DFT results

HfZrGe2O8 (I-4m2) by PET-MAD-S 1.6 (machine-learned potential) → Hill shear modulus 92.87 GPa, Hill Young's modulus EH 243.4 GPa, stiffness matrix element C11 376.8 GPa, stiffness matrix element C12 81.36 GPa, stiffness matrix element C13 143.8 GPa, stiffness matrix element C33 460.7 GPa
LuFCl2 (C2/c) by HSE06+BSE (remark: doubtful) → binding energy E_bind of the lowest momentum-direct exciton 0.740 eV, n_BSE(589 nm) 1.998
WMo2Ta (P4/mmm) by DFT (r2SCAN) (remark: without LO-TO splitting) → top zone-centre optical mode 268 1/cm
Pd3Cu (Pmm2) by DFT (r2SCAN) → polycrystalline transverse sound velocity 2.026 km s⁻¹, Debye characteristic temperature from elastic data 281.1 K
HfNi6Sn (P4/mmm) by optB88-vdW → volume 13 Å³/atom
SrLa2Ga3 (P4/mmm) by OFR2 → volume 27 Å³/atom
ZrNbSi2As2 (P4mm) by DFT (PBEsol) → electronic DOS in a window of about ±0.2 eV centered on the Fermi energy 0.271 states/eV per atom, Hill shear modulus 98.78 GPa, Hill Young's modulus EH 242.3 GPa, stiffness matrix element C11 260.2 GPa, stiffness matrix element C12 88.27 GPa, stiffness matrix element C13 84.64 GPa
LaW2SiGeC (P4mm) by DFT-LDA → volume 16 Å³/atom
SrAs2Se2S2 (P1) by DFT (PBEsol) → average electron effective mass 0.27 m0
Zr4N (Cmmm) by DFT (PBEsol) → electronic DOS in a window of about ±0.2 eV centered on the Fermi energy 0.724 states/eV per atom
LuOsSi3 (I4mm) by DFT (PBEsol) → lowest zone-center optical phonon frequency (negative if imaginary) 93.76 1/cm
YSc2Pd3 (P4/mmm) by DFT (PBEsol) → theoretical energy gap 0.0 eV
CaTiO3 (R3c) by DFT (r2SCAN) → maximum zone-centre vibrational frequency of the computational cell 830.4 1/cm
KLi2Sb (R-3m) by PET-OMAD-S+D3(BJ) (machine-learned potential) → E_f -0.6 eV/atom
InVO2 (R-3m), +4.5% shear strain between [0001] and [1-100] by optB88-vdW+U → theoretical energy gap 0.0 eV
LiMgIrSn (F-43m) by PET-OMAD-S (machine-learned potential) → polycrystalline longitudinal elastic wave velocity vl 4.272 km s⁻¹, polycrystalline transverse sound velocity 2.210 km s⁻¹, Debye characteristic temperature from elastic data 292.4 K
half-Heusler ZrPdSn, +1% biaxial strain in the (111) plane by optB88-vdW → volume 22 Å³/atom [measured: unstrained ZrPdSn (F-43m): volume 21.05 Å³/atom (diffraction)]
HfTiMnCo (P4mm) by PET-OMat-S (machine-learned potential) → Hill shear modulus 66.22 GPa, Hill Young's modulus EH 175.3 GPa, stiffness matrix element C11 282.7 GPa, stiffness matrix element C12 114.5 GPa, stiffness matrix element C13 100.8 GPa, stiffness matrix element C33 290.5 GPa
HfVS2Se2 (P2/m) by r²SCAN+D3(BJ) → magnetic moment per atom 0.2 μB per atom
CsKAuBi (Ama2) by hybrid DFT (HSE06) (remark: doubtful) → orientationally averaged effective hole mass (harmonic average) 1.048 m0
AlB4N5 (I-4m2), -2% uniaxial strain along [110] by GFN1-xTB (tight binding) → theoretical energy gap 2.0 eV
W2IrCu (Cmmm) by BEEF-vdW (remark: doubtful: it includes the strain energy of another functional's geometry) → E_f 0.1 eV/atom
ZrCuIn5 (P4/mmm) by DFT (PBEsol) → electronic DOS in a window of about ±0.2 eV centered on the Fermi energy 0.439 states/eV per atom
Zn5CdSe6 (P31m) by DFT (r2SCAN) → average lattice thermal conductivity at room temperature 8.677 W/m-K, phonon thermal conductivity κph in the plane normal to c at room temperature 8.471 W/m-K, lattice thermal conductivity in the c direction at room temperature 9.090 W/m-K, lattice thermal conductivity (κxx + κyy + κzz)/3 at room temperature with one isotope per element 8.938 W/m-K [measured: Zn5CdSe6 (alloy, F-43m): thermal conductivity 3.946 W/(m K) (295 K, photopyroelectric diffusivity and effusivity)]
VRuSi (I4mm) by PET-OMat-S (machine-learned potential) → B0 210 GPa
D019 Fe3Sn (P63/mmc), +2.4% biaxial strain in the (0001) plane, other dimensions held by hybrid DFT (HSE06) → theoretical energy gap 0.0 eV
Sc2InN3 (Immm) by DFT (PBEsol) → theoretical energy gap 1.1 eV
La2AlGaO6 (R-3) by hybrid DFT (HSE06) → E_f -3.1 eV/atom
D022-MgAl3 by DFT (r2SCAN) → theoretical energy gap 0.0 eV
LuVN2 (P63/mmc) by hybrid DFT (HSE06) → lowest zone-center optical phonon frequency (negative if imaginary) 80.69 1/cm
Sr2Cu (I4/mmm), on the lattice of Sr2Au by DFT (r2SCAN) (remark: doubtful) → electronic DOS in a window of about ±0.2 eV centered on the Fermi energy 0.906 states/eV per atom, average Fermi velocity 4.227 10⁵ m/s
Ba3SSe2 (Immm) by hybrid DFT (HSE06) → theoretical energy gap 2.9 eV